* Ni₂Mo₃O₈ in P6₃mc, No. 186: r2SCAN (remark: doubtful: a label or description may not fit the structure that was computed) lattice constant a 5.755 Å, lattice constant c 10.12 Å, density 6.101 g/cm³, mean distance to the nearest neighbour 1.955 Å, shortest distance from Mo to its first shell of neighbours 1.999 Å, longest distance from Mo to its first shell of neighbours 2.068 Å; vs observed: a = 5.757, c = 9.88 Å (300 K, powder diffraction)
* MoAs₂ in Cmc2₁, No. 36, +2% biaxial strain in the (001) plane, other dimensions held: r2SCAN mean distance to the nearest neighbour 2.491 Å, shortest distance from As to its first shell of neighbours 2.427 Å, longest distance from As to its first shell of neighbours 2.672 Å
* α-Bi, +0.75% uniaxial strain along [11-20]: PET-OMat-S (machine-learned potential) volume 37 Å³/atom; vs observed: unstrained Bi (R-3m): volume = 34.99 Å³/atom (4 K, diffraction)
* MgSc2HfO6 in R-3: r2SCAN0 theoretical smallest direct gap 7.718 eV
* HgP2 in P63/mmc, +1% biaxial strain in the (0001) plane: HSE06+D3 theoretical band gap 0.5 eV
* Rh5Ni2 in I4/mmm, at 8 GPa: PBEsol change in volume -2.781 %
* Sr2LaInTe4 in P2/m: mBEEF theoretical band gap 0.6 eV
* CrRh2Pb in I4/mmm, +1% biaxial strain in the (001) plane: PBEsol+SOC density of states within about 0.4 eV of the Fermi level 0.695 states/eV per atom, largest spin moment on one atom 3.018 μB, largest orbital moment on one atom, in size 0.003 μB
* TiSn₂PtSe₈ in P2/m, No. 10: PET-OMat-S+D3(BJ) (machine-learned potential) (remark: doubtful: it relaxed to a cell whose proportions differ from the given one's by over 8%; without LO-TO splitting) top optical phonon 242 cm-1
* Mo3Mg in Pm-3n: HSE06 volume 16 Å³/atom
* BiAsSb₂S₃Te₃ in Pm, No. 6: MN12-SX theoretical smallest direct gap 0.418 eV, median energy of the optical transitions 2.615 eV
* TaWMo4CuIr in Pmm2, +3% biaxial strain in the (010) plane, other dimensions held: MACE-MPA-0 (machine-learned potential) energy relative to the unstrained cell 47.68 meV/atom, mean in-plane stress, positive in tension 14.80 GPa